crystal  space group  system  method  remark  volume per atom [A^3/atom]  observed
Hf2SnSiO8  I-4m2, no. 119  -3% biaxial strain parallel to (110)  GGA-PBEsol  -  11.5  -
BaFeO3  Pm-3m  no spin  GGA-PBEsol  -  11.3  BaFeO3 (R3m): volume 13.08 Å³/atom (293 K, diffraction)
Ge2Si5C5  Cm, no. 8  -  r²SCAN  doubtful  13.8  -
GaBi (gallium bismuthide)  Pm-3m, no. 221  -  GGA-PBEsol  -  24.4  -
ZrNbCrN3  Imm2, no. 44  -2.25% biaxial strain parallel to (001)  GGA-PBEsol  -  10.1  -
Mg4Ag3Au  Im-3m, no. 229  -1.5% biaxial strain parallel to (001)  EAM (force field)  -  19.6  -
TiTaO4  Cmmm  at 2.5 GPa  GGA-PBEsol  -  11.0  -
MnTi2O4  Fd-3m, no. 227  +3% strain applied along the [001] axis  GGA-PBEsol  -  10.9  -
Hf5MoC4  P-3m1  at 8 GPa  PET-OMat-S (machine-learned potential)  -  14.1  -
Nb5C2N3  R-3m, no. 166  -  GGA-PBE  -  11.0  -
MnCoFe4O8  F-43m, no. 216  -  PBE+U  -  11.2  -
B20 cobalt monosilicide  P213, no. 198  -  GGA-PBEsol  -  10.6  -
wurtzite InP  P63mc  -  GGA-PBE  -  26.4  InP (F-43m): volume 25.03 Å³/atom (diffraction)
Ru7Co  Amm2, no. 38  +0.5% strain applied along the [001] axis  PET-OMat-S (machine-learned potential)  -  13.4  -
ordered In0.25Al0.75N  Pm, no. 6  -  PET-OMat-S (machine-learned potential)  -  11.9  -
ordered W0.5Mo0.5Se2  Pmn21, no. 31  -  LDA  -  19.8  -
H2Sb2HfO6  P-3m1, no. 164  at 3 GPa  PBE+D3(BJ)  -  13.3  -
W3Ag  P2/m  +2% biaxial strain in the (010) plane  AM05  -  16.3  -
La2TiBiO6  P4/mmm, no. 123  -  GGA-PBEsol  -  14.6  -
TiMoAl2  P4/mmm  -  r2SCAN+rVV10  -  15.5  -
In2Al3P2As3  R3m, no. 160  -  GGA-PBE  -  24.6  -
Co3Sn2  R-3m, no. 166  +3% biaxial strain parallel to (0001)  GGA-PBEsol  -  15.3  -
rock salt vanadium carbide  Fm-3m, no. 225  -0.8% biaxial strain parallel to (001)  r²SCAN  -  8.8  unstrained VC (Fm-3m): volume 9.14 Å³/atom (diffraction)
Al4PN3  P-43m, no. 215  -  PET-OMat-S (machine-learned potential)  -  12.9  -
Ti3MoAl8  Amm2, no. 38  +0.75% strain applied along the [100] axis  r²SCAN  -  15.5  -
zinc-blende AlP  F-43m  -0.8% biaxial strain in the (110) plane  GFN1-xTB (tight binding)  -  21.3  -
VSi  Cmmm, no. 65  -  GGA-PBE  -  13.0  -
CdSc2S4  Aem2  -  MACE-MPA-0 (machine-learned potential)  -  27.5  -
RbZn4As3  P4/mmm  +1.5% biaxial strain in the (001) plane  LDA  -  21.2  unstrained RbZn4As3 (P4/mmm): volume 22.52 Å³/atom (200 K, diffraction)
ordered Zr0.75Hf0.25O2  P4/mmm, no. 123  -  SevenNet-l3i5 (machine-learned potential)  -  11.3  -
LiBaAs  P-6m2, no. 187  -  PET-MAD-S 1.6 (machine-learned potential)  -  27.3  -
ZnP4 (zinc tetraphosphide)  P21/c, no. 14  -  GGA-PBEsol  -  17.7  -